With PET-OMAD-S (machine-learned potential), we obtain for Li4PdCdPb2 (R3m) a lowest ω_opt(Γ) (< 0 if imaginary) of 35.64 cm^-1. With PBE, we obtain for MnFe2Pd2Ni7 (#25) (uniaxially strained by +1.6% along [010]) a longest Fe bond length in the first coordination shell of 2.629 Å and a ⟨ε_⊥⟩ of -0.549 %. Calculations on ScGe2SbS5 (P3m1) with HSE06 yield a calculated E_gap of 1.08 eV. With r2SCAN+D3(BJ), we obtain for Mg2PCl (#160) a V/N of 24.4 Å³/atom. Calculations on rhombohedral Bi (#166) with PET-OMat-S (machine-learned potential) yield a V/N of 36.7 Å³/atom. Measurements on it find a volume of 35.07 Å³/atom (78 K, diffraction). With r2SCAN, we obtain for HfTi2CN2 (P3m1) (on the lattice of HfZr2CN2) an electronic density of states near the Fermi level (within about 0.2 eV) of 0.428 states/eV per atom. Calculations on TaTiW5Mo (#160) with PET-OMat-S (machine-learned potential) yield a modulus of rigidity (Hill average) of 83.97 GPa, a Hill-averaged Young's modulus of 226.5 GPa, an elastic stiffness coefficient c11 of 357.0 GPa, an elastic stiffness coefficient c12 of 191.3 GPa, an elastic stiffness coefficient c13 of 198.6 GPa and an elastic stiffness coefficient c33 of 351.6 GPa. With PBEsol, we obtain for WTi2ZrN4 (#10) a V/N of 10.1 Å³/atom. With PBE, we obtain for RuCo5 (#164) (-3.6% (0001) biaxial strain, out-of-plane dimension fixed) a nearest-neighbor distance averaged over all atoms of 2.438 Å, a shortest Ru–neighbor distance in the first coordination shell of 2.475 Å and a longest Ru bond length in the first coordination shell of 2.657 Å. With PBEsol, we obtain for TiRuCN (#8) an electronic density of states near the Fermi level (within about 0.4 eV) of 0.359 states/eV per atom. Calculations on LaAl4 (#139) (in the unit cell of SrAl4) with LDA (VWN) yield an electronic density of states near the Fermi level (within about 0.2 eV) of 0.521 states/eV per atom. Calculations on LiCdPO4 (#62) (uniaxially strained by -0.75% along [100]) with PBEsol yield a calculated E_gap of 3.33 eV. With PBEsol, we obtain for In4NPAs2 (#82) a V/N of 23.6 Å³/atom. With optB86b-vdW, we obtain for Mo3ReS5Se3 (#6) (-0.75% (001) biaxial strain) (remark: doubtful: the cell may not be fully relaxed) an electronic density of states near the Fermi level (within about 0.4 eV) of 0.274 states/eV per atom. Calculations on Mn (#229) with r2SCAN yield a total magnetic moment per atom of 1.14 μB/atom. With HSE06@PBE, we obtain for cubic perovskite LaAlO3 (uniaxially strained by +1.5% along [110]) a calculated E_gap of 4.95 eV. Experimentally, unstrained LaAlO3 (perovskite) has a band gap of 5.6 eV (d-state bandgap). With SevenNet-0 (machine-learned potential), we obtain for ordered In0.25Ga0.75N (#221) a heat of formation of 0.07 eV/atom. Calculations on SnSSe (Cm) (-2% biaxial strain in the (001) plane) with PBE+D3(BJ) yield an electron effective mass m* of 0.30 mₑ. With Stillinger-Weber (force field), we obtain for Cd3Zn3STe5 (#8) a modulus of rigidity (Hill average) of 22.45 GPa and a Hill-averaged Young's modulus of 58.91 GPa. With r2SCAN, we obtain for KTaS3 (R3m) (at 4 GPa) a V/N of 22.1 Å³/atom. Calculations on Ca2TiSnO6 (P4/mmm) with r2SCANh yield a calculated E_gap of 3.14 eV. Calculations on TeSe (#139) with PBEsol (remark: doubtful) yield an E − E(P4/mmm ordering) of -19.34 meV/atom. Calculations on In8Te3Se3S2 (#6) with SevenNet-l3i5+D3(BJ) (machine-learned potential) yield a bulk modulus of 25 GPa. Calculations on VWN2 (#194) with PET-OMat-S (machine-learned potential) yield a lowest ω_opt(Γ) (< 0 if imaginary) of 90.60 cm^-1.